Calculated properties

| compound | symmetry | case | measured | functional | remark | result |
|---|---|---|---|---|---|---|
| Zr2Ir | I4/mcm | - | - | TPSS | - | density of states within about 0.2 eV of the Fermi energy 1.067 states/eV per atom |
| trigonal WMoSSe3 | P3m1 | +3% biaxial strain in the (0001) plane | - | PBE+D3(BJ) | doubtful: the gap is so narrow that the bands may be inverted | hole conductivity effective mass (directional harmonic mean) 0.698 m_e |
| rhombohedral CrTiCN | R3m | - | - | GGA-PBEsol | - | density of states within about 0.2 eV of the Fermi energy 0.751 states/eV per atom; Fermi-surface average of vF 2.321 10⁵ m/s; degree of spin polarisation around EF 42.76 %; maximum site-projected spin moment 1.608 μ_B |
| ZrSn3S8 | - | sheet, +1.2% biaxial strain in its plane | - | HSE | - | theoretical band gap 1.68 eV |
| Ge5Si7 | P3m1 | - | - | GGA-PBE | - | modulus of rigidity (Hill average) 56.31 GPa; VRH-averaged elastic modulus E 135.7 GPa; second-order elastic constant C11 161.9 GPa; second-order elastic constant C12 41.77 GPa; second-order elastic constant C13 24.52 GPa |
| MgP2TiS6 | - | free-standing 2D crystal | - | GGA-PBE | not the ground state | N(EF) 0.203 states/eV per atom; degree of spin polarisation around EF 36.67 %; maximum site-projected spin moment 1.191 μ_B |
| monoclinic ordered Sn0.125Si0.375Ge0.5 | Cm | +1.6% biaxial strain in the (001) plane | - | PET-MAD-S 1.6 (machine-learned potential) | - | energy difference ΔE with respect to the unstrained lattice 5.655 meV/atom; ⟨σ∥⟩ (tension positive) 2.361 GPa |
| orthorhombic HAlO2 | Cmc21 | -0.8% biaxial strain in the (010) plane | - | PBE+D3(BJ) | - | theoretical band gap 5.50 eV |
| orthorhombic TaNbW2S8 | Cmmm | - | - | PET-OMat-S (machine-learned potential) | - | average volume per atom 19.6 Å³ per atom |
| cubic Ti3Pt | Pm-3n | +3% uniaxial strain along [111] | - | PET-OMat-S (machine-learned potential) | - | energy difference ΔE with respect to the unstrained lattice 6.369 meV/atom; stress along the uniaxial loading direction (positive for tension) 4.402 GPa |
| cubic MnFePtAl | F-43m | - | - | MACE-MPA-0 (machine-learned potential) | without LO-TO splitting | maximum zone-center phonon frequency (no LO-TO splitting) 303 cm^-1 |
| monoclinic Ge6SSe2Te3 | C2 | +1% biaxial strain in the (001) plane | - | GGA-PBE | - | average volume per atom 25.8 Å³ per atom |
| rock-salt lanthanum monoselenide | - | - | volume = 27.65 Å³/atom (diffraction) | SevenNet-l3i5 (machine-learned potential) | - | average volume per atom 28.4 Å³ per atom |
| monoclinic TaNO | C2/m | +0.8% biaxial strain in the (001) plane | unstrained TaNO (C2/m): volume = 13.51 Å³/atom (diffraction) | r²SCAN | - | average volume per atom 13.7 Å³ per atom |
| rhombohedral Be3MgS2Te2 | R3m | - | - | r²SCAN | - | hole conductivity effective mass (directional harmonic mean) 0.388 m_e |
| rhombohedral Nb2Si3C5 | R3m | at 6 GPa | - | LDA | - | average volume per atom 11.3 Å³ per atom |
| InF3 | Pm-3m | -3% biaxial strain in the (110) plane, other dimensions held | - | MACE-MPA-0+D3(BJ) (machine-learned potential) | - | energy difference ΔE with respect to the unstrained lattice 20.00 meV/atom; ⟨σ∥⟩ (tension positive) -6.284 GPa |
| orthorhombic ordered Cd0.8Hg0.2Se | Imm2 | - | - | PET-OMat-S (machine-learned potential) | without LO-TO splitting | maximum zone-center phonon frequency (no LO-TO splitting) 179 cm^-1 |
| orthorhombic NiPdSi2 | Pmn21 | - | - | PET-OMat-S (machine-learned potential) | - | modulus of rigidity (Hill average) 55.39 GPa; VRH-averaged elastic modulus E 147.9 GPa; Poisson's ratio (Hill) 0.335; longitudinal wave speed cL in a polycrystal 5.761 km s⁻¹; S-wave velocity of the polycrystalline material 2.868 km s⁻¹; Debye temperature from elastic wave velocities 401.0 K |
| trigonal ordered Sn0.125Si0.875C | P3m1 | -2.4% biaxial strain in the (0001) plane | - | PET-MAD-S 1.6 (machine-learned potential) | - | average volume per atom 10.6 Å³ per atom |
| Ti2WNiSi4 | Pm | -2.4% biaxial strain in the (001) plane | - | GGA-PBEsol | - | d_max from W to its first coordination shell 3.251 Å; εzz (z normal to the (001) plane) 3.441 % |
| TiCoBi | F-43m | on the lattice of ZrCoBi | - | GGA-PBEsol | - | hole conductivity effective mass (directional harmonic mean) 0.644 m_e; maximum site-projected spin moment 0.000 μ_B |
| rhombohedral Hf4WSi5 | R-3m | - | - | MACE-MPA-0 (machine-learned potential) | - | average volume per atom 18.3 Å³ per atom |
| orthorhombic ZnSiO3 (zinc metasilicate) | Ibam | -1.2% uniaxial strain along [001] | unstrained ZnSiO3 (C2/c): volume = 11.05 Å³/atom (diffraction) | PET-OMat-S (machine-learned potential) | - | average volume per atom 14.4 Å³ per atom |
| trigonal MgPb2Zn5Te8 | P3m1 | on the lattice of MgCd2Zn5Te8 | - | HSE06@PBE | - | theoretical minimum direct band gap 1.123 eV |
| scheelite-type potassium tetraoxoruthenate(VII) | - | +3% biaxial strain in the (110) plane | unstrained KRuO4 (I41/a): ordered moment = 0.57 μB (for Ru, 3.5 K, neutron powder diffraction) | GGA-PBE | - | maximum site-projected spin moment 0.467 μ_B |
| cubic BaSrHfNbO6 | F-43m | - | - | GGA-PBE | - | density of states within about 0.2 eV of the Fermi energy 0.223 states/eV per atom |
| tetragonal LiLaAg2 | P4/mmm | +1.6% uniaxial strain along [110] | - | LDA (VWN) | - | density of states within about 0.2 eV of the Fermi energy 0.646 states/eV per atom; Fermi-surface average of vF 5.178 10⁵ m/s |
| rhombohedral TiTaCN | R3m | - | - | r²SCAN | - | density of states within about 0.2 eV of the Fermi energy 0.329 states/eV per atom; Fermi-surface average of vF 6.784 10⁵ m/s |
| rhombohedral KLiTa2O6 | R3 | +1.5% biaxial strain in the (0001) plane | - | GGA-PBE | - | theoretical band gap 2.68 eV |
| Al2PSb | P3m1 | -3% uniaxial strain along [11-20] | - | GGA-PBEsol | doubtful: the gap is so narrow that the bands may be crossed or inverted | theoretical band gap 0.08 eV |
| rhombohedral Ti4CrFe2Cu | R3m | - | - | SevenNet-0 (machine-learned potential) | - | bulk modulus K 156 GPa |